Simulation summary

According to r²SCAN, tetragonal WPd₆Zn (space group No. 123) (remark: metallic, and in good metals electrons carry most of the heat) has an electronic thermal conductivity by Wiedemann Franz at 300 K of 17 W/(m K), a bulk over shear modulus of 2.31, a longitudinal sound speed of 5.00 km/s, a transverse sound speed of 2.62 km/s, a mean sound speed of 2.93 km/s, a Debye temperature of 356 K and a minimum lattice thermal conductivity of 0.95 W/(m K).
According to r²SCAN, ZrCo2SiB (space group I4mm) (remark: metallic, and in good metals electrons carry most of the heat) has an electronic thermal conductivity by Wiedemann Franz at 300 K of 40 W/(m K), a bulk over shear modulus of 1.55, a longitudinal sound speed of 7.63 km/s, a transverse sound speed of 4.49 km/s, a mean sound speed of 4.98 km/s, a Debye temperature of 653 K and a minimum lattice thermal conductivity of 1.8 W/(m K).
According to r²SCAN, Cu6ZnSi (space group P-6m2) (remark: metallic, and in good metals electrons carry most of the heat) has an electronic thermal conductivity by Wiedemann Franz at 300 K of 110 W/(m K), a bulk over shear modulus of 3.09, a longitudinal sound speed of 5.21 km/s, a transverse sound speed of 2.48 km/s, a mean sound speed of 2.78 km/s, a Debye temperature of 365 K and a minimum lattice thermal conductivity of 1.1 W/(m K).
According to r²SCAN, VPd3 (space group Pm-3m) (remark: metallic, and in good metals electrons carry most of the heat) has an electronic thermal conductivity by Wiedemann Franz at 300 K (PBEsol) of 22 W/(m K), a bulk over shear modulus of 2.29, a longitudinal sound speed of 5.18 km/s, a transverse sound speed of 2.72 km/s, a mean sound speed of 3.04 km/s, a Debye temperature of 371 K and a minimum lattice thermal conductivity of 0.99 W/(m K). When VPd3 (I4/mmm) is measured, the longitudinal speed of sound is 5.137 km/s (polycrystal, ultrasonic) and the transverse speed of sound is 2.66 km/s (by ultrasonic measurement, on a polycrystal).
According to r²SCAN, tetragonal Ru₂AuAl₃ (space group No. 123) (remark: metallic, and in good metals electrons carry most of the heat) has an electronic thermal conductivity by Wiedemann Franz at 300 K of 110 W/(m K), a bulk over shear modulus of 1.89, a longitudinal sound speed of 5.88 km/s, a transverse sound speed of 3.28 km/s, a mean sound speed of 3.65 km/s, a Debye temperature of 450 K and a minimum lattice thermal conductivity of 1.2 W/(m K).
At the r²SCAN level, Sc4Se3S2 (space group C2/m) (remark: metallic, and in good metals electrons carry most of the heat) shows an electronic thermal conductivity by Wiedemann Franz at 300 K of 14 W/(m K), a bulk over shear modulus of 1.48, a longitudinal sound speed of 5.53 km/s, a transverse sound speed of 3.29 km/s, a mean sound speed of 3.64 km/s, a Debye temperature of 390 K and a minimum lattice thermal conductivity of 0.87 W/(m K).
According to r²SCAN+rVV10, orthorhombic La₂GaP (space group No. 63) (remark: metallic, and in good metals electrons carry most of the heat) has an electronic thermal conductivity by Wiedemann Franz at 300 K (r2SCAN) of 8.3 W/(m K), a bulk over shear modulus of 1.88, a longitudinal sound speed of 4.43 km/s, a transverse sound speed of 2.47 km/s, a mean sound speed of 2.75 km/s, a Debye temperature of 269 K and a minimum lattice thermal conductivity of 0.56 W/(m K).
At the r²SCAN level, cubic V₆RuPd (space group No. 200) (remark: metallic, and in good metals electrons carry most of the heat) shows an electronic thermal conductivity by Wiedemann Franz at 300 K of 27 W/(m K), a bulk over shear modulus of 2.16, a longitudinal sound speed of 6.82 km/s, a transverse sound speed of 3.65 km/s, a mean sound speed of 4.07 km/s, a Debye temperature of 510 K and a minimum lattice thermal conductivity of 1.4 W/(m K).
According to r²SCAN, tetragonal ZrCoAl₅ (space group No. 123) (remark: metallic, and in good metals electrons carry most of the heat) has an electronic thermal conductivity by Wiedemann Franz at 300 K of 77 W/(m K), a bulk over shear modulus of 1.38, a longitudinal sound speed of 7.49 km/s, a transverse sound speed of 4.54 km/s, a mean sound speed of 5.02 km/s, a Debye temperature of 594 K and a minimum lattice thermal conductivity of 1.5 W/(m K).
According to r²SCAN, orthorhombic Y₃GeSe₂ (space group No. 71) (remark: metallic, and in good metals electrons carry most of the heat) has an electronic thermal conductivity by Wiedemann Franz at 300 K of 37 W/(m K), a bulk over shear modulus of 1.49, a longitudinal sound speed of 5.09 km/s, a transverse sound speed of 3.03 km/s, a mean sound speed of 3.35 km/s, a Debye temperature of 343 K and a minimum lattice thermal conductivity of 0.73 W/(m K).
At the r²SCAN level, tetragonal Re₂Al (space group No. 139) (remark: metallic, and in good metals electrons carry most of the heat) shows an electronic thermal conductivity by Wiedemann Franz at 300 K of 49 W/(m K), a bulk over shear modulus of 1.79, a longitudinal sound speed of 5.56 km/s, a transverse sound speed of 3.15 km/s, a mean sound speed of 3.50 km/s, a Debye temperature of 430 K and a minimum lattice thermal conductivity of 1.1 W/(m K).
At the r²SCAN level, tetragonal Ti₂NiPtCu₂Al₂ (space group No. 115) (remark: metallic, and in good metals electrons carry most of the heat) shows an electronic thermal conductivity by Wiedemann Franz at 300 K of 12 W/(m K), a bulk over shear modulus of 2.90, a longitudinal sound speed of 5.57 km/s, a transverse sound speed of 2.70 km/s, a mean sound speed of 3.04 km/s, a Debye temperature of 379 K and a minimum lattice thermal conductivity of 1.1 W/(m K).
At the r²SCAN level, rhombohedral Ti₈C₅ (space group No. 166) (remark: metallic, and in good metals electrons carry most of the heat) shows an electronic thermal conductivity by Wiedemann Franz at 300 K of 17 W/(m K), a bulk over shear modulus of 1.46, a longitudinal sound speed of 8.67 km/s, a transverse sound speed of 5.19 km/s, a mean sound speed of 5.74 km/s, a Debye temperature of 739 K and a minimum lattice thermal conductivity of 2.0 W/(m K).
According to r²SCAN, tetragonal SrAgGe₃ (space group No. 107) (remark: metallic, and in good metals electrons carry most of the heat) has an electronic thermal conductivity by Wiedemann Franz at 300 K of 24 W/(m K), a bulk over shear modulus of 2.75, a longitudinal sound speed of 3.90 km/s, a transverse sound speed of 1.93 km/s, a mean sound speed of 2.17 km/s, a Debye temperature of 230 K and a minimum lattice thermal conductivity of 0.55 W/(m K).
At the r²SCAN level, cubic V₆IrSi (space group No. 200) (remark: metallic, and in good metals electrons carry most of the heat) shows an electronic thermal conductivity by Wiedemann Franz at 300 K of 8.0 W/(m K), a bulk over shear modulus of 2.03, a longitudinal sound speed of 6.76 km/s, a transverse sound speed of 3.69 km/s, a mean sound speed of 4.11 km/s, a Debye temperature of 519 K and a minimum lattice thermal conductivity of 1.4 W/(m K).
At the r²SCAN level, orthorhombic YAu₄In (space group No. 65) (remark: metallic, and in good metals electrons carry most of the heat) shows an electronic thermal conductivity by Wiedemann Franz at 300 K of 32 W/(m K), a bulk over shear modulus of 4.12, a longitudinal sound speed of 3.26 km/s, a transverse sound speed of 1.40 km/s, a mean sound speed of 1.58 km/s, a Debye temperature of 174 K and a minimum lattice thermal conductivity of 0.46 W/(m K).
According to r²SCAN, Sc2ZrAlC (space group P4/mmm) (remark: metallic, and in good metals electrons carry most of the heat) has an electronic thermal conductivity by Wiedemann Franz at 300 K of 30 W/(m K), a bulk over shear modulus of 1.23, a longitudinal sound speed of 7.84 km/s, a transverse sound speed of 4.89 km/s, a mean sound speed of 5.39 km/s, a Debye temperature of 610 K and a minimum lattice thermal conductivity of 1.4 W/(m K).
According to r²SCAN, LaPdGa (space group Pnma) (remark: metallic, and in good metals electrons carry most of the heat) has an electronic thermal conductivity by Wiedemann Franz at 300 K of 9.2 W/(m K), a bulk over shear modulus of 3.69, a longitudinal sound speed of 3.77 km/s, a transverse sound speed of 1.68 km/s, a mean sound speed of 1.90 km/s, a Debye temperature of 203 K and a minimum lattice thermal conductivity of 0.51 W/(m K).
At the r²SCAN level, A15 Zr₃Hg (remark: metallic, and in good metals electrons carry most of the heat) shows an electronic thermal conductivity by Wiedemann Franz at 300 K of 26 W/(m K), a bulk over shear modulus of 1.73, a longitudinal sound speed of 4.64 km/s, a transverse sound speed of 2.65 km/s, a mean sound speed of 2.94 km/s, a Debye temperature of 314 K and a minimum lattice thermal conductivity of 0.71 W/(m K).
At the r²SCAN level, cubic RuPtAl₂ (space group No. 225) (remark: metallic, and in good metals electrons carry most of the heat) shows an electronic thermal conductivity by Wiedemann Franz at 300 K (PBEsol) of 140 W/(m K), a bulk over shear modulus of 1.93, a longitudinal sound speed of 5.91 km/s, a transverse sound speed of 3.27 km/s, a mean sound speed of 3.65 km/s, a Debye temperature of 455 K and a minimum lattice thermal conductivity of 1.2 W/(m K).
At the r²SCAN level, SmNi2P2 (space group I4/mmm) (remark: metallic, and in good metals electrons carry most of the heat) shows an electronic thermal conductivity by Wiedemann Franz at 300 K of 42 W/(m K), a bulk over shear modulus of 1.64, a longitudinal sound speed of 5.96 km/s, a transverse sound speed of 3.46 km/s, a mean sound speed of 3.84 km/s, a Debye temperature of 470 K and a minimum lattice thermal conductivity of 1.2 W/(m K).
At the r²SCAN level, cubic ScMgNiIr (space group No. 216) (remark: metallic, and in good metals electrons carry most of the heat) shows an electronic thermal conductivity by Wiedemann Franz at 300 K of 96 W/(m K), a bulk over shear modulus of 2.30, a longitudinal sound speed of 4.91 km/s, a transverse sound speed of 2.58 km/s, a mean sound speed of 2.88 km/s, a Debye temperature of 346 K and a minimum lattice thermal conductivity of 0.91 W/(m K).
According to r²SCAN, rhombohedral Mg₄CuAg₂ (space group No. 166) (remark: metallic, and in good metals electrons carry most of the heat) has an electronic thermal conductivity by Wiedemann Franz at 300 K of 110 W/(m K), a bulk over shear modulus of 2.14, a longitudinal sound speed of 4.48 km/s, a transverse sound speed of 2.41 km/s, a mean sound speed of 2.69 km/s, a Debye temperature of 300 K and a minimum lattice thermal conductivity of 0.73 W/(m K).
According to r²SCAN, tetragonal LaRh₂Cu₄ (space group No. 139) (remark: metallic, and in good metals electrons carry most of the heat) has an electronic thermal conductivity by Wiedemann Franz at 300 K of 17 W/(m K), a bulk over shear modulus of 2.93, a longitudinal sound speed of 4.72 km/s, a transverse sound speed of 2.29 km/s, a mean sound speed of 2.57 km/s, a Debye temperature of 309 K and a minimum lattice thermal conductivity of 0.84 W/(m K).